Computed values

alpha-GeTe in R3m (-0.8% (0001) biaxial strain) was studied in LDA, where its wavenumber of the lowest-lying optical phonon at the Brillouin zone centre (negative if imaginary) equals 93.70 1/cm.

Within PBE, orthorhombic NiGe in Pnma (ε_[010] = -1%, uniaxial) is found to have an average volume per atom of 14 A^3/atom. Experimentally, unstrained NiGe (Pnma) has a volume of 13.40 Å³/atom (diffraction).

A sheet of BiSbTe3 (+0.5% biaxial strain in its plane) was studied in GLLB-SC, where its computed electronic band gap equals 1.4 eV.

Within r2SCAN, HfCoPtSi₂ in Cmme is found to have a density of states within about 0.2 eV of the Fermi energy of 0.392 states/eV per atom, a DOS spin polarization near EF of 8.00 % and a maximum local spin moment of 0.894 μ_B.

Ni₂PbBi in Amm2 was studied in PBE, where its average volume per atom equals 19 A^3/atom.

Within GFN1-xTB (tight binding), open-framework Si (Si24) in Cmcm is found to have an arithmetic mean of the Voigt and Reuss shear moduli of 33.35 GPa, a Young's modulus (Voigt–Reuss–Hill average) of 86.62 GPa, a total energy with respect to the diamond structure of 126.6 meV/atom, a Hill-averaged Poisson ratio of 0.299 and an estimated Vickers hardness (empirical correlation) of 5.036 GPa. When Si (Fd-3m) is measured, the shear modulus is 66.6 GPa (isotropic aggregate from single-crystal elastic constants), the Young's modulus is 162 GPa and the microindentation hardness is 1150 kgf/mm². When Si (phase not stated) is measured, the Poisson's ratio is 0.22 (single crystal, listed for {111} silicon).

AlB₇N₈ in Imm2 was studied in LDA, where its computed electronic band gap equals 2.1 eV.

Zn4GeSiO8 in I-4 (+3% uniaxial strain along [100]) was studied in rigid-ion Morse (force field), where its average volume per atom equals 12 A^3/atom.

Within PBEsol, a free-standing 2D crystal of HfNBr (isotropic in-plane strain of +3%) is found to have an ionization energy of 6.3 eV.

Ta₃SbS₁₀ in P4mm was studied in PBE, where its average volume per atom equals 39 A^3/atom.

Sc₂PbZrO₆ in R32 was studied in MACE-MPA-0 (machine-learned potential), where its E_f equals -2.9 eV/atom.

Within optB86b-vdW, MgPb₂S₂Se in Imm2 (remark: doubtful) is found to have a direction-averaged hole mass mh (harmonic mean) of 0.341 mₑ.

Within PBEsol, a free-standing 2D crystal of ZrSe₂ is found to have a direction-averaged hole mass mh (harmonic mean) of 0.161 mₑ.

Within HSEsol, β-quartz GeO₂ (pressurized to 6 GPa) is found to have a computed electronic band gap of 5.0 eV. Experimentally, GeO2 (rutile, P42/mnm) at ambient pressure has a band gap of 4.68 eV (10 K, optical absorption).

Within PBEsol, Sr2TiNbO6 in P4/mmm (remark: doubtful: the k-mesh, or the interpolation on it, may be too coarse) is found to have a density of states within about 0.2 eV of the Fermi energy of 0.203 states/eV per atom.

NaSrHg₂ in Fm-3m was studied in PBEsol, where its computed electronic band gap equals 0.0 eV.

Within Tersoff (force field), SiGe in Ama2 (ε_[100] = -1.6%, uniaxial) is found to have a wavenumber of the lowest-lying optical phonon at the Brillouin zone centre (negative if imaginary) of 126.2 1/cm.

Ga4Se3S in P3m1 was studied in PBE+D3(BJ), where its average volume per atom equals 24 A^3/atom.

Within PBE, Cd4S2SeTe in P3m1 is found to have a single-crystal elastic constant C44 of 12.30 GPa, a Hill-averaged Poisson ratio of 0.357, a vL (polycrystal) of 3.551 km s⁻¹, a transverse acoustic velocity vT in polycrystalline form of 1.674 km s⁻¹ and a Debye temperature from elastic constants of 181.7 K.

Within MACE-MPA-0 (machine-learned potential), TaTiO₄ in Cmmm (+0.75% (100) biaxial strain) is found to have an average volume per atom of 12 A^3/atom.

Within PBEsol, SrCaZrTiO6 in F-43m is found to have an average volume per atom of 13 A^3/atom.

InAlAsSb in Pmm2 (-1.2% (001) biaxial strain) was studied in SCAN, where its computed minimum direct energy gap equals 0.224 eV.

Within PBE, CrB-type CaSi in Cmcm is found to have an average volume per atom of 24 A^3/atom. Measurements on it find a volume of 24.22 Å³/atom (diffraction).

Ga₄Al₄P₃As₅ in Pm (ε_[010] = +1.6%, uniaxial) was studied in PBEsol, where its CBM effective mass equals 0.15 mₑ.

Within EAM (force field), PtCu2Al2 in R3m (remark: doubtful: it relaxed to a cell whose proportions differ from the given one's by over 8%) is found to have a wavenumber of the lowest-lying optical phonon at the Brillouin zone centre (negative if imaginary) of 49.45 1/cm.

CdHgAsCl in R3m (pressurized to 1 GPa) was studied in PBEsol, where its a-axis length equals 4.405 Å, its cell parameter along the c axis equals 20.28 Å, its mass density equals 6.191 g/cc, its mean nearest-neighbour distance equals 2.594 Å and its Hg-site bond length averaged over the 3 nearest neighbours equals 2.544 Å.

L12 AlFe₃ in Pm-3m was studied in PBEsol, where its average volume per atom equals 12 A^3/atom.

Within MACE-MPA-0 (machine-learned potential), TaRuCoAl in P4mm is found to have a wavenumber of the lowest-lying optical phonon at the Brillouin zone centre (negative if imaginary) of 132.3 1/cm.

SnHgSeTe in R3m was studied in LDA (remark: without LO-TO splitting), where its highest Γ-point phonon frequency equals 132 1/cm.

2H-WSe₂ in P6₃/mmc (+1% (0001) biaxial strain) was studied in GFN1-xTB (tight binding), where its direction-averaged hole mass mh (harmonic mean) equals 0.710 mₑ, its E_strained − E_unstrained equals 2.361 meV/atom and its average in-plane stress (tensile positive) equals 1.955 GPa. As measured, WSe2 (1H monolayer, P63/mmc) has a hole mass of 0.42 m_e (monolayer, doped, scanning SET compressibility).

GaSc4N5 in I4/m was studied in PBEsol (remark: doubtful), where its CBM effective mass equals 0.33 mₑ.

Within PW91, Rb₄KNaAu₂O₂ in P4/mmm (-4.5% biaxial strain parallel to (001), zero out-of-plane strain) is found to have a computed electronic band gap of 0.1 eV.